When Pd5Si [R32] is calculated with PBEsol, the volume is 14 Å³ per atom.
Experiment gives KTaO3 (Pm-3m) a volume of 12.69 Å³/atom (298 K, diffraction). We ran r²SCAN on cubic perovskite KTaO3 (P4mm starting geometry) (remark: doubtful: the cell's symmetry or starting geometry may have kept it from a lower structure) and found that its volume is 13 Å³ per atom.
We ran PBEsol on KCuAl2Se4 [I-4] and found that its volume is 25 Å³ per atom.
When TaNb3AsSb3 [Pmm2] is calculated with PET-OMat-S (machine-learned potential), the volume is 21 Å³ per atom.